Task: estimate the DD-RSH-CAM result for neutral interstitial Ar in triclinic NbSeO5 in P1 (28-atom cell).
Answer: calculated widest gap near the Fermi level 5.206 eV and calculated gap between filled and empty levels 5.206 eV

Task: estimate the HISS result for Mo at the In position in chalcopyrite CuInTe2 (1 in 8).
Answer: calculated widest gap near the Fermi level 1.323 eV, calculated gap between filled and empty levels 1.323 eV, net spin moment of the cell 1 μB and largest spin moment on one atom 0.885 μB
Measurements on undoped CuInTe2 (chalcopyrite, I-42d) find a band gap of 0.95 eV (298 K).

Q: What does HSE06 give for Cu at the Ag position (site 2 of 2) in tetragonal LaAg5F8 in I-4m2 (1 in 10)?
A: The calculated widest gap near the Fermi level is 1.981 eV and the calculated gap between filled and empty levels is 1.981 eV.

Q: What does HSE06+D3(BJ) give for Pt at the Ge position in orthorhombic CuGeO3 (1 in 8) (remark: not the ground state)?
A: The calculated widest gap near the Fermi level is 2.031 eV, the calculated gap between filled and empty levels is 2.031 eV, the net spin moment of the cell is 8 μB and the largest spin moment on one atom is 0.772 μB.
Measurements on undoped CuGeO3 (orthorhombic chain germanate, Pmma) find a band gap of 3.5 eV (optical absorption).

Task: estimate the HSE06 result for H at the O position in tetragonal SrMoO4 (2.5% H).
Answer: calculated widest gap near the Fermi level 2.946 eV, calculated gap between filled and empty levels 2.243 eV and net spin moment of the cell 1 μB

Task: estimate the HSE06 result for hexagonal Cs3As in P63cm.
Answer: calculated widest gap near the Fermi level 0.516 eV and calculated gap between filled and empty levels 0.516 eV

Task: estimate the BLYP result for BaYF5 in P4/mmm.
Answer: calculated widest gap near the Fermi level 6.893 eV and calculated gap between filled and empty levels 6.893 eV

Q: What does r²SCAN+rVV10 give for LuScCu2O2Se2 in P4mm?
A: The calculated widest gap near the Fermi level is 1.534 eV and the calculated gap between filled and empty levels is 1.534 eV.

Task: estimate the DD-RSH-CAM result for neutral As on the Al site (next to 4 As) in orthorhombic ordered In0.6Al0.4P0.4As0.6 in Imm2 (30-atom cell).
Answer: calculated widest gap near the Fermi level 0.579 eV and calculated gap between filled and empty levels 0.579 eV

Task: estimate the PBEsol+D3(BJ) result for Rb substituting for Sr in SrHOI in C2/m (1 in 8).
Answer: calculated widest gap near the Fermi level 3.911 eV and calculated gap between filled and empty levels 0.000 eV

Task: estimate the HSE06 result for a neutral native Cs interstitial in trigonal CsFeMo2O8 in P-3 (36-atom cell) (remark: not the ground state).
Answer: calculated widest gap near the Fermi level 3.253 eV, calculated gap between filled and empty levels 0.000 eV, net spin moment of the cell 14 μB and largest spin moment on one atom 4.104 μB

Task: estimate the HSE06 result for Pd at the Sn position in cubic SnO2 in Pa-3 (1 in 8).
Answer: calculated widest gap near the Fermi level 3.146 eV and calculated gap between filled and empty levels 3.146 eV
Experiment gives undoped SnO2 (tetragonal, P42/mnm) a band gap of 3.6 eV.